First-principles data

HSE06 predicts that the fluorite-type PtSn2 (110) surface (6.8 Å film) (remark: doubtful: it includes the strain energy of another functional's geometry) has a surface energy of 0.76 J/m².

HISS+SOC gives the monoclinic BiAs3Se6 (010) surface (No. 11) (7.7 Å film) an ionization potential of 5.91 eV.

r²SCAN gives the tetragonal Ti3In (100) surface (No. 139) (6.0 Å film) a calculated band gap of 0.00 eV.

r²SCAN+SOC predicts that Sn at the Ga position (Sn_{Ga}) (next to 3 Cu and 3 Ni) in trigonal Zr2Ni3CuGa2 (No. 156) (1 in 8) has a density of states within about 0.4 eV of the Fermi level of 0.517 states/eV per atom.

LDA gives the wolframite-type MgMoO4 (001) surface (7.3 Å film) a calculated smallest direct gap of 2.646 eV. Measurements on bulk MgMoO4 (C2/m) find a band gap of 4.97 eV (single crystal, optical absorption edge).

HSE06 predicts that orthorhombic Zr3SiO (No. 63) has a bulk modulus of 167 GPa.

HSE06 predicts that tetragonal CaRuCoSi2 (No. 119) has a density of states within about 0.4 eV of the Fermi level of 0.362 states/eV per atom.

SOGGA gives Br at the S position (Br_{S}) in zincblende BeS (No. 216) (6.25% Br) (remark: doubtful) a net spin moment of the cell of 0.107 μB and a largest spin moment on one atom of 0.003 μB.

r²SCAN+D3(BJ)-ATM+SOC gives a nanosheet of monoclinic ordered WS1.5Te0.5 (No. 10) (3 layers) (remark: doubtful) an electron affinity of 3.50 eV.

r²SCAN predicts that Cr at the Mo position (Cr_{Mo}) (site 2 of 2) in hexagonal Mo3VSe8 (No. 187) (1 in 9) (remark: doubtful: it includes the strain energy of another functional's geometry) has a substitution energy of 1.00 eV.

LDA predicts that Ni at the Ir position (Ni_{Ir}) in hexagonal Mg4IrPtSn2 (No. 187) (1 in 4) (remark: doubtful: it includes the strain energy of another functional's geometry) has a substitution energy of 0.84 eV.

r²SCAN gives orthorhombic CaBiO2I (No. 63) a calculated band gap of 3.32 eV.